First-principles data

ZrSiC2 [P3m1, no. 156], +1.5% biaxial (0001) strain at constant perpendicular cell length | PBEsol | direction-averaged hole mass m_h (harmonic mean) 0.325 m0 | strain energy 6.284 meV atom⁻¹ | mean biaxial stress (tension positive) 5.298 GPa
W2Sc2BC2 [P1, no. 1], +1.6% biaxial (001) strain at constant perpendicular cell length | r²SCAN | average nearest-neighbor distance 2.160 Å | smallest first-neighbour distance of carbon 2.058 Å | d_max from C to its first coordination shell 2.394 Å
CsUZrTe5 [Pmma], +1.5% shear strain between [001] and [010] | PBEsol+D3(BJ)-ATM (remark: doubtful) | net magnetic moment μ 0.21 μB/atom
Ti4Mn3Fe [P4/mmm], +2% biaxial strain in the (100) plane | r²SCAN | calculated electronic band gap 0.00 eV
PbSnS3 [Pm-3m], at 12 GPa | r²SCAN | bulk elastic modulus 120 GPa
ZrSiSe4 [I41/amd, no. 141] | PBEsol | direction-averaged hole mass m_h (harmonic mean) 0.842 m0
GaNaTe2 [P-4m2, no. 115], +1% biaxial (001) strain at constant perpendicular cell length | PBE0 | calculated electronic band gap 1.74 eV
Co4PtRh3 [R3m], at 2.5 GPa | PBEsol | volume per atom 12.3 Å3/atom
SnLa2SrO6 [R3, no. 146], R3 site ordering, fraction of unlike pairs = 40% | HSE06 (remark: doubtful: a label or description may not fit the structure that was computed) | volume per atom 15.6 Å3/atom
IrFe6V [P4/mmm, no. 123] | PBEsol (remark: doubtful) | net magnetic moment μ 1.62 μB/atom
Ga2PdMn [P4/mmm, no. 123] | MACE-MPA-0 (machine-learned potential) (remark: not the ground state) | bulk elastic modulus 111 GPa
Ga5CoZr [P4/mmm, no. 123] | rSCAN | density of electronic states g(E) within roughly 0.2 eV on either side of the Fermi level 0.338 states/eV per atom
Y6Te2S [C2/m, no. 12] | vdW-DF-C09 (remark: doubtful: the cell's symmetry or starting geometry may have kept it from a lower structure) | density of electronic states g(E) within roughly 0.2 eV on either side of the Fermi level 1.205 states/eV per atom
Au3Ba6Sb2As [C2/m, no. 12], ordered, space group C2/m | r²SCAN (remark: doubtful) | direction-averaged hole mass m_h (harmonic mean) 0.224 m0
SnHgAg2STe3 [Cm, no. 8], +1.6% biaxial (010) strain at constant perpendicular cell length | HSE06 | calculated direct band gap 0.427 eV
3R-CaSi2 [R-3m, no. 166] | LDA | volume per atom 21.3 Å3/atom; vs expt.: CaSi2 (P-3m1): volume = 22.25 Å³/atom (diffraction)
C14H8N2Se3 [Pca21, no. 29] | HSE06+D3 | effective mass of electrons 2.74 m0
P [Pa-3, no. 205], pressure: 3 GPa | HSE06+D3(BJ) | volume per atom 13.1 Å3/atom; vs expt.: P (Cmce) at ambient pressure: volume = 19.03 Å³/atom (293 K, diffraction)
Bi2NiRuTi2 [I-42d, no. 122], (001) biaxial strain, ε = -0.8% | HSE06 | effective mass of electrons 0.74 m0
LaHg2Zn [Fm-3m] | PBEsol | crystal density 10.85 g/cm^3 | average nearest-neighbor distance 3.110 Å | unit-cell parameter a 7.183 Å | average of the 8 shortest interatomic distances from the Zn site 3.110 Å
SbTeSe3 [P21/m, no. 11], pressure: 6 GPa | PBEsol+D3 | optical reflectivity at a wavelength of 589 nm 60.12 % | n at 589 nm 4.497 | k (589 nm) 3.859 | n at 193 nm 1.218 | k (193 nm) 1.702
CsKSb3 [Fmmm] | TPSS (remark: doubtful: it includes the strain energy of another functional's geometry) | formation enthalpy -0.37 eV/atom
AlGaSe2 [P-6m2, no. 187], (0001) biaxial strain, ε = -2% | PBEsol+D3(BJ) | direction-averaged hole mass m_h (harmonic mean) 0.311 m0 | strain energy 7.611 meV atom⁻¹ | mean biaxial stress (tension positive) -2.590 GPa
IrAuY2 [Fm-3m, no. 225] | PBEsol | volume per atom 20.8 Å3/atom
Zr2I5Br [Amm2] | r²SCAN+D3(BJ)-ATM | formation enthalpy -1.46 eV/atom
NiV3N [Pm-3m, no. 221] | r²SCAN (remark: without LO-TO splitting) | ω_max(Γ) 780 cm⁻¹
MoTaTi2GeSi [Pm, no. 6] | MS0 | calculated electronic band gap 0.00 eV
Zr6MnSn2 [P-62m], at 4 GPa | SOGGA11 | density of electronic states g(E) within roughly 0.2 eV on either side of the Fermi level 1.098 states/eV per atom
Rb2PtBrCl2I [Amm2] | LDA (remark: doubtful) | direction-averaged hole mass m_h (harmonic mean) 2.906 m0
C5FeO5 [C2/c, no. 15], (001) biaxial strain, ε = -2% | HISS | calculated direct band gap 5.482 eV
GaNa3I4 [I4/mmm, no. 139], +3% axial strain in the [110] direction | PBEsol | calculated electronic band gap 1.83 eV
CuPd2CaSrGe3 [P1, no. 1], +2% strain along [001], no Poisson relaxation | HSE06 | calculated electronic band gap 0.00 eV